{"compound": "Ruddlesden-Popper barium orthostannate", "system": "Se substitutional on O (next to 2 Sn), 1-in-20 replacement", "method": "TPSSh", "calculated largest gap near EF [eV]": 3.274, "calculated gap between the highest occupied and lowest unoccupied levels [eV]": 3.274}
{"compound": "Ag3CuO2", "space_group": "R-3m, No. 166", "system": "Hg substitutional on Cu, 1-in-4 replacement", "method": "HSE06", "calculated largest gap near EF [eV]": 0.697, "calculated gap between the highest occupied and lowest unoccupied levels [eV]": 0.000}
{"compound": "RbAuCl4 (rubidium tetrachloroaurate)", "space_group": "C2/c, No. 15", "system": "neutral Au self-interstitial, supercell of 36 atoms", "measured": "undoped RbAuCl4 (layered ABX4 type, monoclinic, C2/c): optical gap = 2.37 eV (powder absorption spectroscopy)", "method": "HSE06", "calculated largest gap near EF [eV]": 1.922, "net spin magnetic moment per cell [Bohr magnetons]": 1, "max. atomic spin moment ms [Bohr magnetons]": 0.232}
{"compound": "ZnGaAlS4", "space_group": "I-4, No. 82", "system": "Hg substitutional on Zn, 1-in-5 replacement", "method": "SCAN+rVV10", "calculated largest gap near EF [eV]": 2.990, "calculated gap between the highest occupied and lowest unoccupied levels [eV]": 2.990}
{"compound": "Zn2TiO4 (zinc orthotitanate)", "space_group": "P4322, No. 95", "system": "P substitutional on O (next to 1 Ti and 3 Zn), 1-in-16 replacement", "measured": "undoped Zn2TiO4 (cubic inverse spinel, Fd-3m): optical gap = 3.56 eV (direct Tauc plot, phase assigned within multiphase powder, diffuse reflectance Tauc plot)", "method": "HSE06", "calculated largest gap near EF [eV]": 0.894, "calculated gap between the highest occupied and lowest unoccupied levels [eV]": 0.894, "net spin magnetic moment per cell [Bohr magnetons]": 1, "max. atomic spin moment ms [Bohr magnetons]": 0.401}
{"compound": "demicheleite-(Cl) (bismuth sulfochloride)", "system": "Mg substitutional on Bi, 25% Mg doping", "measured": "undoped BiSCl (SbSI type, Pnma): band gap = 1.89 eV", "method": "LDA", "remark": "doubtful: the moment doesn't fit the electron count, so bands are partly filled on this k-mesh", "calculated largest gap near EF [eV]": 1.311, "calculated gap between the highest occupied and lowest unoccupied levels [eV]": 0.000}
{"compound": "In2SiO5", "space_group": "P-1, No. 2", "system": "Ga substitutional on In (site 4 of 4), 1-in-8 replacement", "method": "HLE16", "calculated largest gap near EF [eV]": 3.484, "calculated gap between the highest occupied and lowest unoccupied levels [eV]": 3.484}
{"compound": "LiBaBO3", "space_group": "P21/c, No. 14", "method": "B3LYP", "calculated largest gap near EF [eV]": 6.390, "calculated gap between the highest occupied and lowest unoccupied levels [eV]": 6.390}
{"compound": "Dion–Jacobson phase CsSr2Nb3O10", "system": "Mo substitutional on Nb (6-fold site), 1-in-6 replacement", "method": "HSE06", "calculated largest gap near EF [eV]": 1.169, "calculated gap between the highest occupied and lowest unoccupied levels [eV]": 0.000}
{"compound": "natisite-type Na2TiGeO5", "system": "neutral Ge vacancy, supercell of 36 atoms", "method": "B1WC", "calculated largest gap near EF [eV]": 2.419, "calculated gap between the highest occupied and lowest unoccupied levels [eV]": 2.419, "net spin magnetic moment per cell [Bohr magnetons]": 4, "max. atomic spin moment ms [Bohr magnetons]": 0.809}
{"compound": "chalcopyrite copper gallium diselenide", "system": "W substitutional on Ga, 1-in-8 replacement", "measured": "undoped CuGaSe2 (chalcopyrite, I-42d): band gap = 1.67 eV (direct)", "method": "AK13", "calculated largest gap near EF [eV]": 0.335, "calculated gap between the highest occupied and lowest unoccupied levels [eV]": 0.335}
{"compound": "GaN (gallium nitride)", "system": "Se substitutional on Ga, 1-in-18 replacement", "measured": "undoped GaN (wurtzite, P63mc): band gap = 3.44 eV (300 K)", "method": "HISS", "calculated largest gap near EF [eV]": 1.662, "calculated gap between the highest occupied and lowest unoccupied levels [eV]": 1.662, "net spin magnetic moment per cell [Bohr magnetons]": 1, "max. atomic spin moment ms [Bohr magnetons]": 0.429}
{"compound": "HgZn3S3Se", "space_group": "R3m, No. 160", "system": "neutral Se vacancy, supercell of 32 atoms", "method": "RS-DDH+SOC", "calculated largest gap near EF [eV]": 2.081, "calculated gap between the highest occupied and lowest unoccupied levels [eV]": 2.081}
{"compound": "Al2MnWO8", "space_group": "Cmmm, No. 65", "method": "HSE12", "calculated largest gap near EF [eV]": 2.285, "calculated gap between the highest occupied and lowest unoccupied levels [eV]": 2.285, "max. atomic spin moment ms [Bohr magnetons]": 2.975}
{"compound": "Ga8P5As3", "space_group": "R3m, No. 160", "system": "neutral As-on-Ga antisite defect (site 2 of 8), supercell of 48 atoms", "method": "r2SCAN", "calculated largest gap near EF [eV]": 0.544, "calculated gap between the highest occupied and lowest unoccupied levels [eV]": 0.544}
{"compound": "orthorhombic perovskite zinc metagermanate", "system": "Pd substitutional on Zn, 1-in-8 replacement", "method": "PBE0", "calculated largest gap near EF [eV]": 3.432, "calculated gap between the highest occupied and lowest unoccupied levels [eV]": 3.432, "net spin magnetic moment per cell [Bohr magnetons]": 2, "max. atomic spin moment ms [Bohr magnetons]": 1.373}